Computed values

GGA-PBEsol gives V4CrMo5 in Amm2 an electronic density of states near the Fermi level (within about 0.4 eV) of 0.665 states/eV per atom, a Voigt–Reuss–Hill shear modulus of 92.87 GPa, a Young's modulus (Voigt–Reuss–Hill average) of 247.7 GPa, a highest Γ-point phonon frequency of the simulation cell of 305.5 cm^-1, an excess enthalpy over a mechanical mixture of I4/mmm V2Cr3 and I4/mmm V2Mo3 of 19.58 meV per atom and a Hill-averaged Poisson ratio of 0.334.

r2SCAN+rVV10 predicts that ZrTaNb2Ge2 in P4mm has an electronic density of states near the Fermi level (within about 0.4 eV) of 0.383 states/eV per atom.

r²SCAN gives theta-MnN in I4/mmm (-1.5% [110] uniaxial strain) an electronic density of states near the Fermi level (within about 0.4 eV) of 0.300 states/eV per atom, a highest Γ-point phonon frequency of the simulation cell of 548.8 cm^-1, a highest spin magnetic moment among all atomic sites of 3.434 μ_B, an E_strained − E_unstrained of 1.638 meV per atom and a longitudinal stress in uniaxial tension (+) or compression (−) of -4.303 GPa. In the lab, unstrained MnN (theta-MnN, tetragonally distorted NaCl type, I4/mmm) shows an ordered moment of 3.3 μB (for Mn, 300 K, neutron powder diffraction).

optB86b-vdW gives Rh3AgGa2 in P4/mmm an electronic density of states near the Fermi level (within about 0.4 eV) of 0.499 states/eV per atom.

r²SCAN predicts that Sn5C4Si3 in P3m1 has an electronic density of states near the Fermi level (within about 0.4 eV) of 0.253 states/eV per atom.

HSE gives AlB2-type TiB2 an electronic density of states near the Fermi level (within about 0.4 eV) of 0.107 states/eV per atom.

optB88-vdW predicts that WB2 in Cmmm has an electronic density of states near the Fermi level (within about 0.4 eV) of 0.453 states/eV per atom.

HSE predicts that NbTa2C3 in C2/m has an electronic density of states near the Fermi level (within about 0.4 eV) of 0.270 states/eV per atom and a highest Γ-point phonon frequency of the simulation cell of 694.0 cm^-1.